Task: estimate the SCAN+rVV10 result for Rb2AgBiF6 [Fm-3m] (at the lattice parameters of Rb2AgYF6).
Answer: computed bandgap 2.52 eV

Q: What does BEEF-vdW give for Ca3Cd2AsP3 [Cm]?
A: The formation energy from the elements is -0.76 eV/atom.

Q: What does r²SCAN give for NiAu3In [I4mm] (at 10 GPa)?
A: The electronic DOS in a window of about ±0.2 eV centered on the Fermi energy is 0.453 states/eV per atom.

Q: What does MS-B86bl give for ReFe2Si3 [Cmmm] (at the lattice parameters of MnFe2Si3)?
A: The electronic DOS in a window of about ±0.2 eV centered on the Fermi energy is 0.491 states/eV per atom, the near-E_F spin polarization is -21.68 % and the highest spin moment of any atom is 1.702 μB.

Q: What does r²SCAN give for Sn4C2AsSe [P-6m2]?
A: The electronic DOS in a window of about ±0.2 eV centered on the Fermi energy is 0.211 states/eV per atom.

Q: What does r²SCAN give for HfTiZr4Ga4 [P4/m]?
A: The mean atomic volume is 19.4 A^3/atom.

Q: What does r2SCAN+SOC give for Zr6PdSe2 [P-62m] (at 5 GPa)?
A: The mean atomic volume is 19.4 A^3/atom.

Q: What does PBEsol give for C14 TaCo2 (-0.5% (0001) biaxial strain)?
A: The electronic DOS in a window of about ±0.4 eV centered on the Fermi energy is 1.419 states/eV per atom, the energy relative to the unstrained structure is 1.043 meV per atom and the half-trace of the in-plane stress tensor (compression negative) is -2.745 GPa.

Q: What does rev-vdW-DF2 give for Pb2SnS3 [Amm2] (-0.5% uniaxial strain along [001])?
A: The mean atomic volume is 25.2 A^3/atom.

Task: estimate the r²SCAN result for YCoNiAs2 [P4/nmm].
Answer: mean atomic volume 15.6 A^3/atom

Q: What does TASK give for TaNO [C2/m] (+2.25% shear strain between [100] and [010])?
A: The effective mass of electrons is 1.17 m0.

Task: estimate the HSE06+D3(BJ) result for C28H22O2S4 [P21/c] (at 1 GPa) (remark: doubtful: the cell isn't fully relaxed; without LO-TO splitting).
Answer: ω_max(Γ) 3274 cm-1

Q: What does LDA give for hcp Al [P63/mmc]?
A: The electronic DOS in a window of about ±0.2 eV centered on the Fermi energy is 0.398 states/eV per atom, the average electron speed at the Fermi level is 15.30 10⁵ m/s, the G_VRH is 20.80 GPa, the Young's modulus (Voigt–Reuss–Hill average) is 57.39 GPa, the total-energy difference E − E_Pm-3n is -43.69 meV per atom and the Poisson's ratio (Voigt–Reuss–Hill average) is 0.380.
Experiment gives Al (Fm-3m) a shear modulus of 26.1 GPa, a Young's modulus of 70.3 GPa (293 K) and a Poisson's ratio of 0.345 (293 K, isotropic aggregate).

Task: estimate the HSE06 result for Ca3Zn2As4 [C2/m].
Answer: computed bandgap 0.00 eV

Task: estimate the optB88-vdW result for CrMn3Te8 [R-3m] (remark: doubtful: it includes the strain energy of another functional's geometry).
Answer: formation energy from the elements -0.16 eV/atom

Q: What does r²SCAN give for Ti3PO2 [P-3m1]?
A: The mean atomic volume is 11.5 A^3/atom.

Task: estimate the PBEsol result for Ce2FeGe4 [Amm2] (+2% strain applied along the [100] axis).
Answer: a-axis lattice constant 4.201 angstrom, unit cell dimension b 4.166 angstrom, cell length c 15.72 angstrom, crystal density 7.562 g/cc, mean distance to the closest neighbouring atom 2.575 angstrom and smallest first-neighbour distance of iron 2.299 angstrom

Task: estimate the MACE-MPA-0 (machine-learned potential) result for Ni8Mg [I4/mmm].
Answer: formation energy from the elements -0.02 eV/atom

Q: What does HSE06 give for Sr2Zn2As3 [C2/m]?
A: The computed minimum direct energy gap is 0.775 eV.

Q: What does optB88-vdW give for IrCoCu2Al6 [P-3m1] (P-3m1 atomic arrangement with 33% mixed pairs) (remark: doubtful: it includes the strain energy of another functional's geometry)?
A: The formation energy from the elements is -0.50 eV/atom.

Q: What does MACE-MPA-0 (machine-learned potential) give for C14H4O12 [P-1] (remark: doubtful: it includes the strain energy of another functional's geometry)?
A: The formation energy from the elements is -0.30 eV/atom.

Task: estimate the LDA result for RhBO3 [R-3c].
Answer: computed minimum direct energy gap 1.269 eV

Q: What does PBEsol give for MgZn3Hg2Te6 [C2]?
A: The effective mass of electrons is 0.06 m0.

Q: What does SCAN give for LaFeAl2O6 [P4/mmm] (remark: not the ground state)?
A: The net spin moment is 0.50 Bohr magnetons per atom.

Task: estimate the r²SCAN result for TaCo4Si5 [P4/mmm].
Answer: crystal density 8.184 g/cc, mean distance to the closest neighbouring atom 2.406 angstrom, a-axis lattice constant 2.822 angstrom, cell length c 14.20 angstrom and avg. 1NN shell distance (Si site) 2.382 angstrom

Q: What does mBEEF give for Ag7Pb [Fm-3m]?
A: The computed bandgap is 0.00 eV.

Q: What does r²SCAN give for Na2HI [P4/mmm]?
A: The computed bandgap is 3.41 eV.

Task: estimate the HISS result for CH7N7O4 [Pc] (-3% (001) biaxial strain) (remark: doubtful).
Answer: reciprocal of the direction-averaged inverse hole effective mass 3.380 m0

Task: estimate the PET-OMat-S (machine-learned potential) result for NiCo3Ge3Si [R3].
Answer: single-crystal elastic constant C44 62.24 GPa, Poisson's ratio (Voigt–Reuss–Hill average) 0.305, isotropic aggregate V_P 5.633 km/s, speed of sound (shear waves, polycrystal) 2.984 km/s and elastic-constant Debye temperature T_D 431.6 K

Q: What does HSE06 give for PuIn2 [Cmmm] (+2.25% (100) biaxial strain) (remark: not the ground state)?
A: The electronic DOS in a window of about ±0.4 eV centered on the Fermi energy is 0.424 states/eV per atom.

Q: What does r2SCAN+D3(BJ) give for oxygen difluoride [Pnma] (at 2 GPa) (remark: doubtful)?
A: The mean atomic volume is 11.6 A^3/atom.

Task: estimate the LDA result for Cs2TlCl5 [I4mm] (+0.75% uniaxial strain along [110]).
Answer: reciprocal of the direction-averaged inverse hole effective mass 1.579 m0, energy relative to the unstrained structure 0.088 meV per atom and uniaxial stress (tension positive) 0.116 GPa